When orthorhombic sodium tantalum oxide [Pnma] is calculated with HSE06, the calculated minimum direct band gap is 4.21 eV. Measurements on NaTaO3 (Pnma) find a band gap of 4.0 eV (perovskite, powder, solid-state synthesis at 850 °C).

When LiGeBr3 [Pna21] is calculated with r2SCAN, the E_f is -1.00 eV per atom.

When AlHTe2 [Pm] is calculated with HSE06, the calculated energy gap is 2.11 eV.

When LaPd2As2 [I4/mmm] is calculated with r2SCAN, the ρ(300 K) is 41.4 μΩ·cm.

We ran r2SCAN on ScZr [Pmma] and found that its E_f is 0.01 eV per atom.

When alpha-palladium dichloride (temperature: 600, doping: 21) is calculated with a relaxation time of 10 fs in r2SCAN with spin-orbit coupling, the n-type PF_max (600 K, τ = 10 fs) is 81.4 μW/(cm K²) and the maximum p-type power factor at 600 K (τ = 10 fs) is 14.9 μW/(cm K²).

When Mg4Al4Si3 [Immm] is calculated with r2SCAN, the mass density is 2.41 g/cc, the formation energy with respect to competing phases is 235 meV atom⁻¹, the E_coh is 3.08 eV per atom and the DOS at the Fermi level is 0.36 per eV per atom.

We ran r2SCAN+rVV10 on K2PdI4 [P4/mmm] and found that its frequency of the lowest Γ-point optical mode is 38 1/cm and its ω_max(Γ) with LO–TO splitting is 207 1/cm.

When TlInCl2 [P21/m] is calculated with r2SCAN+rVV10, the E_f is -1.10 eV per atom.

We ran PBEsol, for the best-conducting or the mean polarisation on SrNiCuSi [R3m] (wavelength: 633, thickness: 10) and found that its ħω_p of the lowest plasmon (most conductive polarisation or polarisation average) is 12.85 eV.

We ran r2SCAN+rVV10 on tetragonal bismuthyl iodide [P4/nmm] and found that its mass density is 7.94 g/cc, its formation energy with respect to competing phases is -45 meV atom⁻¹ and its E_coh is 3.38 eV per atom. In experiments on it, the density is 7.92 g/cm³ (tetragonal, 298 K).

We ran r2SCAN on RhOF [Pmn21] and found that its E_f is -1.29 eV per atom.

When SiNCl [Pmmn] is calculated with r2SCAN, of the electrons alone, the birefringence is 0.017 and the refractive index is 1.805.

We ran r2SCAN on PdBe5 [F-43m] and found that its mass density is 4.72 g/cc, its formation energy with respect to competing phases is -54 meV atom⁻¹, its E_coh is 4.17 eV per atom and its DOS at the Fermi level is 0.15 per eV per atom. Measurements on PdBe5 (phase not stated) find a density of 4.67 g/cm³ (X-ray density).

When CaThCoH5 [I4mm] is calculated with r2SCAN, the average volume per atom is 10.8 Å³ per atom.

We ran PBEsol on LiLu2Te3 [Immm] and found that its product λ⟨ω²⟩ of EPC constant and mean square phonon frequency is 41 meV² and its Allen–Dynes logarithmic average frequency is 8.1 meV.

When LaAgAl4Ge2 [R-3m] is calculated with r2SCAN, the magnetic moment is 0.00 Bohr magnetons per atom.

When Na2AgPb [F-43m] is calculated with isotropic Eliashberg theory in PBEsol, the isotropic Migdal–Eliashberg critical temperature is 0.1 K.

When Tl2CaO2 [R-3m] is calculated with a calculation of effective masses (r2SCAN on HSE06's structure, without spin-orbit coupling), the effective hole mass m_h* along the direction of smallest mass is 0.71 m_0, the m_h* along the heaviest direction is 1.13 m_0, the VB1–VB2 splitting at the VBM is 1.01 eV, the smallest vertical gap to the next band up among states near the conduction band edge is 0.33 eV, the smallest energy separation to the next band among states near the valence band maximum is 0.57 eV and the larger of mean m_e* and mean m_h* at the r²SCAN level is 0.94 m_0.

We ran r2SCAN on LaYSi4 [P6/mmm] and found that its magnetic moment is 0.00 Bohr magnetons per atom.

We ran r2SCAN on KH3F4 [R3] and found that its average volume per atom is 15.3 Å³ per atom. In experiments on KH3F4 (R-3c), the volume is 11.86 Å³/atom (diffraction).

We ran HSE06 on Hg6Sb2OF12 [P1] and found that its calculated minimum direct band gap is 3.18 eV.

When stannite Cu2HgGeS4 [I-42m] is calculated with r2SCAN, of the electrons alone, at long wavelengths, the birefringence is 0.060 and the refractive index is 3.212.

We ran Boltzmann equation in PET-MAD (on a structure that the potential relaxed and DFT didn't) on NaNbSe2 [P63/mmc] (temperature: 300) and found that its direction-averaged lattice thermal conductivity at room temperature from the phonon BTE with a machine-learning interatomic potential is 6.90 W m⁻¹ K⁻¹, its maximum directional lattice thermal conductivity κ_lat at room temperature (BTE with MLIP force constants) is 8.60 W m⁻¹ K⁻¹, its lowest directional lattice thermal conductivity at room temperature from the Boltzmann transport equation with a machine-learning interatomic potential is 3.50 W m⁻¹ K⁻¹, its ratio of κ_L along the most conductive direction to that along the least conductive at room temperature (Boltzmann transport, ML interatomic potential) is 2.48, its MLIP-BTE average κ_lat at room temperature with no isotope scattering is 7.00 W m⁻¹ K⁻¹ and its mean relative phonon linewidth at room temperature (BTE, machine-learning potential) is 1.2 %.

We ran HSE06 on rubidium hexachlorostannate(IV) (Rb2SnCl6) [Fm-3m] and found that its calculated minimum direct band gap is 3.79 eV. Experiment gives it an optical gap of 4.42 eV (powder, diffuse reflectance).

We ran r2SCAN on Nb2Ni7Ga5 [P-3m1] and found that its bulk modulus K is 188 GPa.

When Sc3ZrC3 [Amm2] is calculated with r2SCAN+rVV10, the average volume per atom is 14.8 Å³ per atom.

When elpasolite Rb2NaBiF6 is calculated with r2SCAN+rVV10, the mass density is 4.84 g/cc and the E_coh is 3.94 eV per atom.

When NbReO6 [I4] is calculated with a switching path (energies and Berry phases in r2SCAN+rVV10), the theoretical polarization switching field is 7.4 MV/cm.

We ran HSE06 on AgGa(SeO3)2 [P-3m1] and found that its calculated minimum direct band gap is 4.50 eV.

When AuCu3-type YSn3 [Pm-3m] is calculated with isotropic Eliashberg theory in PBEsol, the isotropic Migdal–Eliashberg critical temperature is 5.3 K.

We ran r2SCAN on Y3Tc [Pnma] and found that its magnetic moment is 0.00 Bohr magnetons per atom.